DFT results

rhombohedral Al2LaBO6 (R32) by GGA-PBEsol => calculated band gap 2.95 eV
AlAsS2Se2 (P-4) by HSE06@PBE => calculated band gap 1.96 eV
rhombohedral Al6P5As (R3) by GGA-PBE => calculated band gap 1.90 eV
rhombohedral V2Ti2WC5 (R3m), +0.8% biaxial strain parallel to (0001) by GGA-PBE => calculated band gap 0.00 eV
wurtzite ZnO (P63mc), -0.75% biaxial strain in the (0001) plane by LDA => calculated band gap 0.74 eV [lab value: unstrained ZnO (P63mc): band gap 3.2 eV (bulk)]
orthorhombic NbTi3 (Imm2), -3% biaxial strain parallel to (100) by LDA => calculated band gap 0.00 eV [lab value: unstrained NbTi3 (phase not stated): band gap 0 eV (a metal, no gap)]
tetragonal SnTiCa2O6 (P4mm), using the Pb2TiSnO6 cell parameters by r²SCAN => calculated band gap 2.29 eV
trigonal ordered Ga0.125Al0.875N (P3m1) by HSE06@PBE => calculated band gap 4.89 eV
rhombohedral YFO (YFeO3) (R-3c) by GGA-PBEsol => calculated band gap 0.00 eV [lab value: YFeO3 (Pnma): band gap 2.6 eV (n-type electrode)]
rhombohedral Sn2ZnMgO6 (R3) by GGA-PBEsol => calculated band gap 1.92 eV
L12 SiNi3 by r2SCAN+rVV10 => calculated band gap 0.00 eV [lab value: band gap 0 eV (metallic, no gap)]
tetragonal TaSbO5 (I4mm), at p = 1.5 GPa by HSE06@PBE => calculated band gap 3.82 eV
CuTaO3 (R-3c) by mBJ => calculated band gap 0.69 eV [lab value: band gap 2.23 eV (powder, diffuse reflectance)]
rock-salt lanthanum monoarsenide (Fm-3m), +1.5% biaxial strain parallel to (001) by r2SCAN+D3(BJ) (remark: doubtful: so small a gap may close between the k-points) => calculated band gap 0.06 eV
cubic indium(III) fluoride (InF3) (Pm-3m), -1% biaxial strain parallel to (110) by HSE06@PBE => calculated band gap 5.83 eV [lab value: unstrained InF3 (R-3c): band gap 8.2 eV]
tetragonal platinum monosulfide (PtS) (P4_2/mmc), -0.75% biaxial strain parallel to (001) by GW (G0W0@PBE) => calculated band gap 1.19 eV [lab value: unstrained PtS (P42/mmc): optical gap 0.8 eV (298 K)]
orthorhombic Nb2ScKO6 (Amm2) by HSE => calculated band gap 0.00 eV
trigonal ordered Hf0.5Zr0.5Se2 (P-3m1) by r²SCAN => calculated band gap 0.42 eV
tetragonal bismuth scandium oxide (BiScO3) (P4mm) by SCAN => calculated band gap 1.56 eV
stannous oxide (SnO), two-dimensional (2D) nanosheet by GLLB-SC => calculated band gap 4.22 eV
hexagonal niobium(IV) carbide (NbC) (P-6m2), using the NbN cell parameters by RPBE => calculated band gap 0.00 eV [lab value: unstrained NbC (phase not stated): band gap 0 eV (a metal, no gap)]
monoclinic PtTiS2Se2 (C2/m), using the SnPtS2Se2 cell parameters by PBE+D3(BJ) => calculated band gap 0.00 eV
orthorhombic bismuth triselenide (Bi2Se3) (Pnma), -2.4% biaxial strain parallel to (010) by LDA => calculated band gap 0.61 eV [lab value: unstrained Bi2Se3 (tetradymite type, R-3m): band gap 0.28 eV]
rhombohedral aluminium sulphide (Al2S3) (R-3c) by r2SCAN+D4 => calculated band gap 2.92 eV [lab value: Al2S3 (wurtzite): band gap 4.1 eV (298 K)]